Simulation summary

We ran r²SCAN+D3(BJ) on Ga₂In₂SSe₃ (Pm) (biaxial ε∥ = -1.2%, (001) plane) and found that its mean atomic volume is 25.7 A^3/atom.
When Ti2Fe3Al (P4/mmm) (+2% uniaxial strain along [001]) is calculated with EAM (force field), the mean atomic volume is 14.0 A^3/atom.
When InAl4N2P3 (I-4m2) is calculated with DFT (PBEsol), the mean atomic volume is 16.5 A^3/atom.
When Be₄Mg₂Se₃Te₃ (P3m1) is calculated with HSE06 hybrid DFT, the mean atomic volume is 22.8 A^3/atom.
We ran PET-MAD-S 1.6 (machine-learned potential) on PoSe3 (Im-3m) (+0.75% biaxial strain in the (001) plane) and found that its mean atomic volume is 26.2 A^3/atom.
When Ga₂GeMgO₆ (R3) is calculated with r2SCAN meta-GGA, the mean atomic volume is 9.7 A^3/atom.
When Ba2Cd4Si3GeO14 (Pm) is calculated with MACE-MPA-0 (machine-learned potential), the mean atomic volume is 16.8 A^3/atom.
When BaMoO₈V₂ (P3̄m1) is calculated with r2SCAN meta-GGA, the mean atomic volume is 16.0 A^3/atom.
We ran DFT-LDA on SiTi (Pm3̄m) and found that its mean atomic volume is 14.4 A^3/atom.
When Au₆Cd (R3̄) is calculated with HSE06 hybrid DFT, the mean atomic volume is 18.0 A^3/atom.
We ran EAM (force field) on TaMoCo5Pt (C2) and found that its mean atomic volume is 12.7 A^3/atom.
We ran r2SCAN meta-GGA on Ga₃In₂P₅ (Imm2) (biaxial ε∥ = +0.8%, (100) plane) and found that its mean atomic volume is 22.6 A^3/atom.
We ran PET-MAD-S 1.6 (machine-learned potential) on AcBiK₂Se₄ (P2/m) and found that its mean atomic volume is 32.5 A^3/atom.
We ran HSE06 hybrid DFT on Ag₂Co₂Ir₃ (Cm) (biaxial ε∥ = -0.8%, (001) plane) (remark: doubtful: it relaxed to a cell whose proportions differ from the given one's by over 8%) and found that its mean atomic volume is 14.7 A^3/atom.
When C₁₄H₂₄Ge₂ (C2/m) (at p = 2 GPa) is calculated with HSE06+D3, the mean atomic volume is 8.8 A^3/atom.
When PtAgRu6 (P4/mmm) is calculated with r²SCAN+SOC, the mean atomic volume is 14.1 A^3/atom.
We ran EAM (force field) on Co₈Fe (I4/mmm) (-1% axial strain in the [100] direction) and found that its mean atomic volume is 11.2 A^3/atom.
When AgBiTe₂ (R3̄m) (initially R3̄m) is calculated with MS2, the mean atomic volume is 28.1 A^3/atom. As measured, AgBiTe2 (P-3m1) has a volume of 29.89 Å³/atom (diffraction).
We ran DFT (PBEsol) on FeGaPt₂ (I4/mmm) (-2% axial strain in the [001] direction) and found that its mean atomic volume is 13.9 A^3/atom.
We ran PET-MAD-S 1.6 (machine-learned potential) on IrLu₆SeTe (P6̄2c) and found that its mean atomic volume is 23.7 A^3/atom.
When Ge₃MnSSe₃ (Cm) is calculated with PBEsol+U (remark: not the ground state), the mean atomic volume is 20.8 A^3/atom.
We ran rev-vdW-DF2 on Zr2IClBr4 (Cm) (remark: doubtful: it relaxed to a cell whose proportions differ from the given one's by over 8%) and found that its mean atomic volume is 31.4 A^3/atom.
When Cl₅Cs₂Tl (I4mm) (-0.75% axial strain in the [110] direction) is calculated with LAK, the mean atomic volume is 36.2 A^3/atom. As measured, unstrained Cl5Cs2Tl (Pnma) has a volume of 32.49 Å³/atom (diffraction).
We ran MACE-MPA-0 (machine-learned potential) on Cs2Rb2KCuSb2 (R-3m) (-1% biaxial strain in the (10-10) plane) and found that its mean atomic volume is 41.2 A^3/atom.
When Al₃BaMg (I4̄m2) is calculated with r2SCAN meta-GGA, the mean atomic volume is 25.1 A^3/atom.
We ran r2SCAN meta-GGA on Au₂Hf (I4/mmm) and found that its mean atomic volume is 18.3 A^3/atom.
When CO2-III (Cmce) (at 6 GPa) is calculated with PET-MAD-S 1.6+D3(BJ) (machine-learned potential), the mean atomic volume is 10.9 A^3/atom. Experiment gives CO2 (Pa-3) at ambient pressure a volume of 14.82 Å³/atom (150 K, diffraction).
When BiGeSbSe₄ (Pm) (ordering with Pm symmetry, 56% of pairs unlike) is calculated with rev-vdW-DF2, the mean atomic volume is 26.7 A^3/atom.
We ran DFT (PBEsol) on Sb4AlP5 (I-4m2) and found that its mean atomic volume is 25.4 A^3/atom.
When Ge₃NiPd₃Ti₂ (Amm2) (biaxial ε∥ = -2.25%, (001) plane) is calculated with r2SCAN meta-GGA, the mean atomic volume is 14.8 A^3/atom.
When AgGa₄Ni (P4/mmm) is calculated with DFT (PBEsol), the mean atomic volume is 16.6 A^3/atom.
We ran r2SCAN meta-GGA on D1a Ni₄W and found that its mean atomic volume is 11.4 A^3/atom. When Ni4W (I4/m) is measured, the volume is 11.67 Å³/atom (diffraction).